{"formula": "AlGaInP3", "sg": "Imm2", "case": "+1.5% biaxial strain in the (001) plane", "xc": "DFT-PBE", "me* [mₑ]": 0.13}
{"formula": "MnNi3", "sg": "Pm-3m", "case": "-1.6% biaxial strain in the (110) plane", "xc": "DFT (LDA)", "mean atomic volume [A^3/atom]": 10.1, "measured": "unstrained MnNi3 (Pm-3m): volume 11.60 Å³/atom (diffraction)"}
{"formula": "B-gadolinium sesquioxide", "case": "-2.4% biaxial strain in the (001) plane", "xc": "DFT-r2SCAN", "maximum atom-resolved spin moment [μ_B]": 6.752}
{"formula": "GeSiO4", "sg": "I-4m2", "case": "on the lattice of ZrSiO4", "xc": "DFT-PBE", "me* [mₑ]": 0.22}